NaCl-type AgCl by LDA => theoretical smallest direct gap 2.972 eV; vs experiment: smallest direct gap = 5.15 eV (single crystal, direct transition at zone centre)
hexagonal CdTe(10-10) [P63mc, hexagonal], t_film = 7.9 Å by PBE => ionization energy 5.18 eV; vs experiment: CdTe (F-43m): ionisation energy = 5.72 eV
SnSi5C6 [P3m1, trigonal], neutral vacant C site (Vac_C) (site 3 of 6), 48-atom supercell by PBEsol => mean outward shift of the defect site's first shell of neighbours 0.010 Å, largest shift of a host atom 0.160 Å
Ti3CN2 [Cmmm] by PBEsol => formation energy -1.64 eV per atom
MgCdZn2O4 [Amm2] by PBEsol => theoretical smallest direct gap 0.668 eV
Cd13K [Fm-3c, cubic], In-for-Cd substitution (In_Cd) (12-fold site), 1 of 26 replaced by r2SCAN (remark: doubtful: the k-mesh, or the interpolation on it, may be too coarse) => density of states within about 0.4 eV of the Fermi level 0.199 states/eV per atom
TaPb2ScO6 [Amm2, orthorhombic], Cu-for-Pb substitution (Cu_Pb), 1 of 8 replaced by MACE-MPA-0 (machine-learned potential) => substitution energy 2.53 eV
fcc Au by r2SCAN => bulk modulus 155 GPa; vs experiment: bulk modulus = 173 GPa
InCdSc6 [P-6m2, hexagonal], Zn-for-In substitution (Zn_In), 1 of 6 replaced by r2SCAN => substitution energy 0.92 eV
Al12Mo2WTi [P-1, triclinic] by PBEsol => density of states within about 0.4 eV of the Fermi level 0.327 states/eV per atom
InP [I-4m2, tetragonal], neutral P self-interstitial (P_i), in-plane strain: -1.5% biaxial, plane: (001), cell size: 32 atoms, μ_P at the P-rich limit by PET-MAD-S 1.6 (machine-learned potential) => formation energy 2.91 eV
SnZrTe(100) [P4/nmm, tetragonal], t_film = 10.3 Å by LDA (VWN) => density of states within about 0.2 eV of the Fermi level 0.453 states/eV per atom
NbTiO4(100) [I-4m2, tetragonal], t_film = 5.9 Å by RPBE => work function 3.44 eV
ordered Sc0.6In0.4N [C2/m, monoclinic], Cd-for-In substitution (Cd_In), 12.5% Cd doping by PBE => lattice constant a 10.27 Å, lattice constant b 4.589 Å, lattice constant c 7.275 Å, mean distance from the doped site to its 6 nearest neighbours 2.394 Å, change in volume per atom 0.240 %
ZrSiO4 [I-4m2], (100) surface, 5.6 Å film by PBEsol => surface energy 0.74 J/m²
ordered In0.5Ga0.5N [P3m1, trigonal], neutral antisite Ga on the In sublattice (Ga_In), 36-atom supercell by PBE (remark: doubtful: the k-mesh, or the interpolation on it, may be too coarse) => theoretical widest gap near the Fermi level 0.450 eV; vs experiment: In0.5Ga0.5N (alloy, wurtzite, P63mc): band gap = 1.75 eV (film, 295 K, optical absorption)
ordered K0.5Na1.5TeO3 [P-3, trigonal] by MS2 (remark: doubtful: it includes the strain energy of another functional's geometry) => energy of mixing from K2TeO3 and Na2TeO3 in the P-3 structure 28.86 meV/atom
SnSb2Te4, atomically thin sheet by r2SCAN => lattice constant a 4.345 Å, height between the outermost atoms 11.08 Å
Zn15P2S13 [P1, triclinic], near configuration by r2SCAN (remark: doubtful) => net spin moment of the cell 0.125 μB, largest spin moment on one atom 0.025 μB, interaction energy of the pair (negative for attraction) -0.584 eV
ordered Hf0.5Zr0.5SiO4 [I-4m2, tetragonal], neutral vacant Si site (Vac_Si) (site 2 of 2), 48-atom supercell by PBEsol => mean outward shift of the defect site's first shell of neighbours 0.062 Å, largest shift of a host atom 0.093 Å
SbI3Cl8 [P-1], O substituting for Cl (site 2 of 4), 1 in 24 by r2SCAN+D3(BJ)-ATM => net spin moment of the cell 1 μB, largest spin moment on one atom 0.409 μB
β-GaS [P63/mmc, hexagonal], atomically thin sheet, 4-layer by PBE+D3(BJ) => theoretical smallest direct gap 1.886 eV; vs experiment: bulk GaS (P63/mmc): smallest direct gap = 2.92 eV (modulated reflectance at room temperature)
ThSi2-type BaGe2 [I41/amd], (110) surface, 8.3 Å film by BLYP => density of states within about 0.2 eV of the Fermi level 0.396 states/eV per atom
AlGaNP [Pmn21, orthorhombic] by PET-OMat-S (machine-learned potential) => volume 15.7 Å³ per atom
Pd, (001) thin film, ≈10 Å thick, Pd → Ir substitution at the outermost Pd sites by WC => density of states within about 0.2 eV of the Fermi level 1.638 states/eV per atom
Ti5NiBPbSi [Pm, monoclinic] by PBEsol => formation energy -0.44 eV per atom
theta-Al2O3(100), t_film = 17.4 Å by HSE06@PBE => theoretical band gap 5.97 eV; vs experiment: bulk Al2O3 (θ, C2/m): band gap = 7.4 eV
MoNb(100) [Cmmm, orthorhombic], t_film = 9.7 Å by PBEsol (remark: doubtful: it includes the strain energy of another functional's geometry) => surface energy 3.38 J/m²
HfSeTe [P-3m1, trigonal], atomically thin sheet, 2-layer by LDA => work function 5.02 eV
NbYO4 [P2/c, monoclinic], neutral vacant Nb site (Vac_Nb), relative to the pure elements, supercell of 24 atoms by SCAN (remark: doubtful: it includes the strain energy of another functional's geometry) => formation energy 17.80 eV
BiMgLi2 [P4/mmm, tetragonal] by RPBE => volume 22.1 Å³ per atom
ordered Sc0.25Ga0.25Al0.5N [Pm, monoclinic], O-for-N substitution (O_N) (next to 3 Al and 1 Sc), +3% in-plane biaxial strain, (010)-oriented (hexagonal parent {11-20}), doping level 1 in 16 by optB88-vdW (remark: doubtful: it includes the strain energy of another functional's geometry) => substitution energy -0.89 eV